Computed values

- PdSe2 [Pa-3], (100) surface, 6.2 Å film: DFT-PBEsol computed band-gap energy 0.0 eV [observed: bulk PdSe2 (layered pentagonal, Pbca): band gap 0.49 eV (300 K, photoconductor spectral response)]
- orthorhombic FeTeSe [Pmn21]: DFT-r2SCAN computed band-gap energy 0.6 eV
- tetragonal Nb3B2 [P4/mbm], (100) face, film thickness 12.4 Å: DFT-PBEsol computed band-gap energy 0.0 eV [observed: bulk Nb3B2 (P4/mbm): band gap 0 eV (metallic, no gap)]
- zinc-blende BP: GFN1-xTB (tight binding) computed band-gap energy 2.1 eV [observed: band gap 2.0 eV (298 K)]
- beta-quartz SiO2: PBE+D3 computed band-gap energy 5.6 eV [observed: SiO2 (amorphous, fused silica): band gap 8.9 eV]
- orthorhombic Sb2Se3 [Pnma], two-dimensional (2D) nanosheet, number of layers: 1: HSEsol computed band-gap energy 1.3 eV [observed: bulk Sb2Se3 (Pnma): band gap 1.18 eV (298 K)]
- WO2Br2 [Pmma]: HSE06@PBE computed band-gap energy 1.8 eV
- wurtzite AlN [P63mc]: HSE06@PBE computed band-gap energy 5.3 eV [observed: band gap 5.9 eV (wurtzite, 300 K)]
- tetragonal NaZnAs [P4/nmm], (100) face, film thickness 8.2 Å: DFT-PBEsol computed band-gap energy 0.3 eV
- SnBiSbTe4, two-dimensional (2D) nanosheet: HSEsol computed band-gap energy 0.4 eV
- Hf3Se5Te, two-dimensional (2D) nanosheet: DFT-PBE computed band-gap energy 0.4 eV
- CdGeBr4Cl2, two-dimensional (2D) nanosheet: HSEsol computed band-gap energy 3.0 eV